Calculated properties

## CdI2-type titanium ditelluride
PBE+D3(BJ) results
elastic constant C13: 23.18 GPa
elastic constant C33: 63.24 GPa
elastic constant C44: 28.41 GPa
Drude plasma energy (mean over directions): 3.466 eV
Drude plasma energy (in the basal plane): 3.926 eV
resistivity times mean free path, ρλ (mean over directions): 20.60 10⁻¹⁶ Ω m²

## Ge2SbGaTe5 (P3m1), P3m1 order with 10% unlike pairs
MACE-MPA-0 (machine-learned potential) results
remark: doubtful: it includes the strain energy of another functional's geometry
energy relative to the P3m1 order with 20% unlike pairs: 13.68 meV/atom

## W2C (Pbcn), +1.6% uniaxial strain along [001]
PET-MAD-S 1.6 (machine-learned potential) results
volume: 12.5 Å³/atom

## In5GaP6 (P31m)
DFT-PBE results
electron effective mass: 0.05 m_e

## AgAl (R-3m), -3% uniaxial strain along [1-100]
TPSS results
density of states within about 0.2 eV of the Fermi level: 0.322 states/eV per atom

## β-germanium nitride, +2.4% uniaxial strain along [1-100]
DFT-PBEsol results
uniaxial stress, positive in tension: 5.140 GPa

## 27R-silicon carbide, -2.4% uniaxial strain along [1-100]
PET-OMat-S (machine-learned potential) results
volume: 10.3 Å³/atom
observed: unstrained SiC (27-layer polytype, R3m): volume = 10.34 Å³/atom (diffraction)

## MgSiAs2 (magnesium silicon arsenide) (Pna2_1), on the lattice of MgSiP2
r²SCAN+D4 results
electron effective mass: 0.48 m_e

## Ba3ZrTi2O9 (P4/mmm), +3% biaxial strain in the (100) plane
DFT-r2SCAN results
electron effective mass: 0.72 m_e

## Co3Cu2 (C2/m), +1.6% biaxial strain in the (100) plane
AM05 results
magnetic moment: 0.95 μB/atom

## Bi5SbS6 (P3m1)
PET-OMat-S (machine-learned potential) results
remark: doubtful: it includes the strain energy of another functional's geometry
formation energy: -0.25 eV/atom

## Bi2Te3 (bismuth telluride), nanosheet
DFT-r2SCAN results
ionization potential: 5.65 eV

## Hf5CN4 (R-3m), -2.4% biaxial strain in the (0001) plane
DFT (LDA) results
density of states within about 0.2 eV of the Fermi level: 0.266 states/eV per atom

## WHfTe4, nanosheet
DFT-r2SCAN results
density of states within about 0.2 eV of the Fermi level: 0.586 states/eV per atom

## TiTa2Si6 (C222)
DFT-PBEsol results
lattice constant a: 4.729 Å
lattice constant b: 8.219 Å
lattice constant c: 6.554 Å
density: 7.540 g/cm³
mean distance to the nearest neighbour: 2.554 Å

## InSc2AlN4 (P-4m2), -0.75% uniaxial strain along [100]
MACE-MPA-0 (machine-learned potential) results
energy relative to the unstrained cell: 0.343 meV/atom
uniaxial stress, positive in tension: -1.085 GPa